Q: What does PBEsol give for HfZrO₄ (#31) (under an applied pressure of 2 GPa) (remark: doubtful)?
A: The electron effective mass is 0.85 m0.

Q: What does r2SCAN give for rock salt LaSe?
A: The volume per atom is 28.4 A^3/atom.
When it is measured, the volume is 27.82 Å³/atom (diffraction).

Task: estimate the MACE-MPA-0 (machine-learned potential) result for Pb₂SnTiO₆ (#123).
Answer: lowest q = 0 optical phonon frequency ν_opt (minus sign if imaginary) -235.7 cm^-1

Q: What does PBE+D3(BJ) give for gray selenium (Se) (under biaxial strain of +0.8% in the (101̄0) plane)?
A: The cell length c is 5.174 Å, the density is 5.385 g/cc, the distance from selenium to the closest atom in its first coordination shell is 2.446 Å, the longest Se bond length in the first coordination shell is 2.450 Å and the out-of-plane strain normal to (101̄0) is -0.977 %.
Experiment gives unstrained Se (grey, P3121) a density of 4.8 g/cm³ (298 K). Experiment gives unstrained Se (hexagonal (gray), P3121) c = 4.954 Å.

Task: estimate the SevenNet-l3i5 (machine-learned potential) result for RuGeO₄ (#65).
Answer: Hill-averaged shear modulus GH 85.30 GPa and E_Hill 227.1 GPa

Task: estimate the r2SCAN result for LuF₃ (#164).
Answer: volume per atom 13.9 A^3/atom

Task: estimate the GFN1-xTB (tight binding) result for WMoSe4 (P-6m2) (-1% biaxial strain in the (0001) plane) (remark: doubtful: it relaxed to a cell whose proportions differ from the given one's by over 8%).
Answer: directional harmonic mean hole mass ⟨1/mh*⟩⁻¹ 0.736 m0, strain energy Es 2.139 meV per atom and half-trace of the in-plane stress tensor (compression negative) -1.814 GPa

Task: estimate the PBEsol result for YInAlP₃ (#107).
Answer: formation energy -0.56 eV per atom